Calculated properties

r2SCAN+rVV10 run on C10H23NOZn in P-1, triclinic finished: volume = 7.9 Å³ per atom; vs observed: volume 8.55 Å³/atom (100 K, diffraction)
r²SCAN run on calcium rhodium iridium nitride (Ca2RhIrN2) in Pmmm, orthorhombic finished: nearest neighbours (Ir–N) = 1.86 Å, nearest neighbours (Rh–N) = 1.87 Å, nearest neighbours (Ca–N) = 2.55 Å
HSE06 run on lithium lead neptunium telluride (LiPb2NpTe4) in P2/m, monoclinic finished: theoretical band gap = 1.25 eV
r²SCAN run on As1 H2 Np2 Se1 in P-3m1, trigonal finished: nearest neighbours (Np–H) = 2.27 Å, nearest neighbours (H–Se) = 2.97 Å, nearest neighbours (Np–As) = 2.97 Å
r²SCAN run on silver palladium tin fluoride (AgPdSn2F11) in C2/m, monoclinic finished: density = 4.88 g/cm³
r2SCAN+rVV10 run on rubidium mercury palladium chloride (Rb2Hg2PdCl8) in C2/m, monoclinic finished: mean Bader basin volume (Rb) = 26.4 Å³, mean Bader basin volume (Hg) = 22.3 Å³, mean Bader basin volume (Pd) = 18.6 Å³, mean Bader basin volume (Cl) = 29.1 Å³
r²SCAN run on Mn-Fe-Pt compound MnFe3Pt12 in P4/mmm, tetragonal finished: mean Bader charge (Mn) = 1.12 e, mean Bader charge (Fe) = 1.05 e, mean Bader charge (Pt) = -0.36 e
r2SCAN+rVV10 shifted to the HSE06 gap run on potassium neptunium plutonium sulfide (K4Np3PuS8) in R-3m, rhombohedral finished: refractive index at 589 nm (across c) = 2.53, refractive index at 589 nm (along c) = 2.25
r²SCAN run on Cr-Rh-Ir compound Cr4Rh5Ir4 in I4/m, tetragonal finished: states at Fermi level with spin-orbit coupling = 0.85 per eV per atom, cohesive energy with spin-orbit coupling = 5.22 eV/atom
r²SCAN run on Sc-Hf-Fe-Ir compound ScHfFeIr in F-43m, cubic finished: reflectance (450 nm) = 48 %, reflectance (550 nm) = 47 %, reflectance (633 nm) = 46 %, reflectance (650 nm) = 46 %
r2SCAN+U run on manganese difluoride in P42/nmc, tetragonal finished: magnetic moment = 0.00 μB per atom
HSE06 run on calcium zinc oxide (Ca5ZnO6) in C2/m, monoclinic finished: theoretical least direct gap = 5.15 eV, theoretical band gap with spin-orbit coupling = 5.14 eV